crystal  symmetry  case  functional  remark  result  measured
TaV3Co2  Fmm2  -  DFT-PBEsol  -  V/N 13.0 Å3/atom  -
Mn<sub>3</sub>FeAl<sub>4</sub>  #123  neutral antisite Al on the Mn sublattice (next to 8 Al and 6 Mn), 32-atom simulation cell  MS-B86bl  -  average DOS within approximately ±0.4 eV of the Fermi level 0.615 states/eV per atom; spin polarisation in the vicinity of the Fermi level -38.15 %; total spin moment per cell 22.16 μ_B; largest atomic spin magnetic moment 2.304 μ_B  -
Rh<sub>2</sub>Co<sub>3</sub>  #139  (101) surface, 5.1 Å thick layer  PBEsol+DMFT  -  maximum long-time d-shell magnetic moment in the paramagnetic phase 1.407 μ_B; largest unscreened (instantaneous) d-shell local moment 1.836 μ_B; quasi-particle mass in units of the bare band mass 2.856  -
TaTiW<sub>2</sub>Mo<sub>2</sub>  #139  -  DFT-HSE06  -  ΔH<sub>f</sub> -0.10 eV atom⁻¹  -
ordered Cd<sub>0.5</sub>Hg<sub>0.5</sub>S  #160  substitutional Al on the Hg site, site fraction 1/7  optB88-vdW  -  substitutional energy -1.67 eV  -
Pd<sub>3</sub>Ni  -  slab cut parallel to the (0001) plane, about 9 Å thick, with platinum in place of the outermost palladium  DFT-r2SCAN  -  work function φ 5.49 eV  -
Y<sub>6</sub>C<sub>3</sub>Se<sub>2</sub>  #12  neutral vacancy on the Se sublattice, 33-atom simulation cell  DFT-HSE06  -  average DOS within approximately ±0.4 eV of the Fermi level 0.357 states/eV per atom  -
ordered Cs<sub>0.5</sub>Rb<sub>0.5</sub>CdP  #164  (11-20) surface, 11.0 Å thick layer  DFT-PBEsol  -  E<sub>vac</sub> − E<sub>VBM</sub> 3.61 eV  -
CaMgCu  #57  -  vdW-DF2  -  calculated electronic band gap 0.00 eV  -
Ca3AuSn3Ge2  P-62m  (10-10) surface, 6.5 Å film  DFT-HSE06  doubtful: it includes the strain energy of another functional's geometry  surface energy γ 0.56 J/m2  -
CuAuIn4  I422  -  DFT-r2SCAN  -  bulk modulus 74 GPa  -
Ga<sub>2</sub>AlP<sub>3</sub>  #6  neutral vacancy on the Al sublattice (site 1 of 2), 24-atom simulation cell  DFT-r2SCAN  doubtful: the moment doesn't fit the electron count, so bands are partly filled on this k-mesh  total spin moment per cell 1.406 μ_B; largest atomic spin magnetic moment 0.245 μ_B  -
Au<sub>5</sub>Cu<sub>4</sub>Al  #123  substitutional Hg on the Au site (next to 2 Au and 8 Cu), site fraction 1/20  DFT-r2SCAN  -  average DOS within approximately ±0.4 eV of the Fermi level 0.275 states/eV per atom  -
FeSn2  I4/mcm  -  TASK  not the ground state  average DOS within approximately ±0.4 eV of the Fermi level 0.471 states/eV per atom; spin polarisation in the vicinity of the Fermi level -31.97 %; largest atomic spin magnetic moment 2.481 μ_B  ordered moment = 1.7 μB (for Fe, 5 K, magnetic structure in MAGNDATA)
Ca2W2N5  C2/m  (110) surface, 14.0 Å film  rMS-RPBEl  -  calculated E<sub>g</sub>^dir 0.432 eV  -
ordered Hf<sub>0.75</sub>Ti<sub>0.25</sub>ZrO  #156  -  DFT-PBEsol  -  C<sub>33</sub> 311.7 GPa; C<sub>44</sub> 100.9 GPa; maximum zone-centre vibrational frequency of the computational cell 424.9 cm⁻¹; mixing energy relative to HfZrO and TiZrO in the P3m1 structure 6.252 meV per atom; ν<sub>H</sub> 0.271; polycrystalline P-wave velocity 5.770 km/s  -